DFT results

| Formula | Space group | System | observed | Method | Remark | Result |
|---|---|---|---|---|---|---|
| monoclinic Cu2SiS3 | Cc | - | - | an optimally tuned hybrid (PBE-based, with a spin-orbit correction) | - | offset of the lowest direct gap above the band gap, calculated with the optimally tuned hybrid 0.00 eV |
| CuZr4P | P4/mcc | - | - | r2SCAN, with independent particles | - | imaginary refractive index k of the film at 193 nm 2.10; n (film, λ = 193 nm) 1.68 |
| Ti5Si2N3 | R-3m | - | - | r²SCAN | - | electrical resistivity of a square nanowire 8 nm wide at 300 K (r2SCAN, with any SOC correction) 33.5 micro-ohm cm; r2SCAN Drude scattering time τ of electrons at 300 K, including any SOC correction 11.6 fs; r2SCAN Ziman electron-phonon resistivity at 77 K, SOC-corrected where applicable 2.66 micro-ohm cm; plasma energy ħω_p calculated with r2SCAN, including any SOC shift 3.64 eV; d ln ρ_e-ph/dT at T = 300 K (r2SCAN, SOC-corrected where applicable) 0.438 % per K; ratio of the resistivity along the least conductive direction to that along the most conductive 5.34 |
| Y2PtSi | Amm2 | - | - | r²SCAN | - | spin polarization of the current (negative for minority spin) 0.00 %; lowest Drude plasma frequency in any crystal direction 1.52 eV; largest principal value of the plasma frequency tensor 3.70 eV; ρλ product 23.5 10⁻¹⁶ Ω m²; ρλ along the best axis 14.7 10⁻¹⁶ Ω m²; worst-axis ρλ product 62.2 10⁻¹⁶ Ω m² |
| Ge5Te6 | R-3 | - | - | r²SCAN | - | theoretical density 5.46 g/cm3; E_hull (compound itself excluded from the hull) 52 meV per atom; cohesive energy per atom 3.01 eV per atom |
| LiGe2N3 | Cmc2_1 | - | - | r²SCAN | - | max. principal κ_L (300 K, BTE, r2SCAN) 61.83 W m⁻¹ K⁻¹ |
| Mn3(BO3)2 | Pnnm | - | volume 10.35 Å³/atom (diffraction) | r²SCAN | - | cell volume per atom 10.3 Å³ per atom |
| CrAgO4 | P-1 | - | - | r2SCAN+U | - | theoretical density 4.39 g/cm3; E_hull (compound itself excluded from the hull) 41 meV per atom |
| Zn3HgTe4 | I-42m | temperature: 600, bands: hse06, carriers: electrons, doping: 19 | - | strained cells' stresses (r2SCAN+rVV10) | - | longitudinal modulus M passed to AMSET 79 GPa |
| Rh5Y(20-21) | P6/mmm | - | - | r²SCAN | - | workfunction 4.26 eV |
| Lu4Ba3O9 | R32 | - | - | r2SCAN0 | without LO-TO splitting | highest optical phonon frequency at Γ 708 cm⁻¹ |
| CuGeF6 | P-1 | - | - | r²SCAN | - | net spin moment 0.00 μ_B/atom |
| Bi2Y2O | C2/m | - | - | r²SCAN | - | width of the photon-energy interval showing hyperbolic behaviour 0.16 eV; chroma in the L*a*b* color space 2; color coordinate L* 70.2; redness (a*) -2; b* 0.0; plasma energy (minimum over polarisation directions) 1.08 eV |
| MAX-phase GaTi2N | - | double counting: following, bands: r2scan, kelvin: 600, wavelength: 5000 | - | r2SCAN+DMFT at 600 K with no U on the anions, paramagnetic, from the conductivity under 0.5 eV | - | DMFT plasma energy from the partial conductivity sum rule with a cutoff of 0.5 eV 3.94 eV |
| orthorhombic TiGd2O5 | - | temperature: 300, mass of: Gd, mass: 56.5 | - | Boltzmann equation in r2SCAN+U, with Gd's mass set to 56.5 | - | mean relative phonon linewidth at 300 K (BTE, r2SCAN+U, one element's mass changed) 1.73 %; interband tunnelling share of the lattice thermal conductivity at 300 K (Boltzmann equation, r²SCAN+U, modified mass for one element) 7.82 %; 4ph share of the total scattering rate of heat-carrying phonons at 300 K (r2SCAN+U phonon BTE, mass substitution on one element) 3.2 %; phonon mean free path at 50% cumulative lattice thermal conductivity at 300 K (BTE, r2SCAN+U, one element's mass changed) 46.3 nm |
| GaZnPS | R3m | - | - | HSEsol | - | net spin moment 0.00 μ_B/atom |
| A15 Nb3Ga | Pm-3n | wavelength: 520, thickness: 10 | - | r2SCAN, for the best-conducting or the mean polarisation | above a zero of ε1 at 1.70 eV that is too damped to count | lowest plasmon energy (best-conducting or mean polarization) 19.50 eV |
| Bi2Pb3Se6 | R-3m | scheme: MBD-FI, parts: layers | - | HSE06+MBD-FI | - | HSE06 exfoliation energy per unit area with many-body dispersion (MBD-FI) 11.1 meV/Å² |
| Pt2Ge(111) | I4/mmm | - | - | r²SCAN | - | E_surf 1.36 J m-2 |
| CoYC2 | Amm2 | - | - | r²SCAN | - | ΔH_f -0.38 eV per atom |
| AlNb4C2 | P6_3/mmc | - | - | GGA-PBEsol | - | shear modulus 111 GPa; modulus of elasticity in tension 282 GPa |
| Au2Pt3 | R-3m | start: PBEsol | - | G₀W₀@PBEsol | - | excited-electron lifetime at 2 eV from one-shot GW on top of PBEsol 7.1 fs; electron inelastic mean free path at 2 eV (G0W0 on top of PBEsol) 8.8 nm; τ_h at 2 eV (G₀W₀, PBEsol starting point) 2.7 fs; PBEsol+G₀W₀ inelastic mean free path (IMFP) of 2 eV holes 1.0 nm; electron inelastic mean free path at 5 eV (G0W0 on top of PBEsol) 2.6 nm |
| NbTi2La2CsO10 | P4mm | - | - | r²SCAN | - | net spin moment 0.00 μ_B/atom |
| TiTl2O3 | Pnma | - | - | phonons at Γ and the response to a field (r2SCAN+U) | - | ε_static as supplied to AMSET 13.8; effective polar phonon energy 38 meV |
| Cu4Zn3Ga2 | R-3m | - | - | r²SCAN | - | cell volume per atom 13.6 Å³ per atom |
| Zr5Cd3 | P4/mmm | - | - | r²SCAN | - | theoretical density 7.45 g/cm3; E_hull (compound itself excluded from the hull) -1 meV per atom; cohesive energy per atom 4.09 eV per atom; DOS at E_F 0.80 per eV per atom |
| Sc5GeS5(101) | C2/m | - | - | r2SCAN+rVV10 | - | workfunction 3.80 eV |
| chalcopyrite GaCuTe2 | I-42d | - | - | r²SCAN | - | cell volume per atom 27.3 Å³ per atom |
| MoNbS4 | Pm | - | - | optB86b-vdW | - | net spin moment 0.00 μ_B/atom |
| FeSrSbO5 | C2/c | - | - | r²SCAN | - | computed band gap 2.26 eV |
| VMnLiO4 | Cmcm | - | - | r2SCAN+U | - | Λ_50 (r2SCAN+U phonon BTE, 300 K) 22.2 nm; four-phonon contribution to the total scattering rate of heat-carrying phonons at 300 K (BTE, r2SCAN+U) 6.0 %; fraction of bulk lattice thermal conductivity retained at a grain size of 50 nm (300 K, r2SCAN+U) 63.6 % |
| CrB-type MnB | - | - | MnB (FeB type, Pnma): density 6.37 g/cm³ (X-ray density, X-ray diffraction) | r²SCAN | - | theoretical density 6.54 g/cm3; E_hull (compound itself excluded from the hull) 11 meV per atom; cohesive energy per atom 5.17 eV per atom; DOS at E_F 0.31 per eV per atom |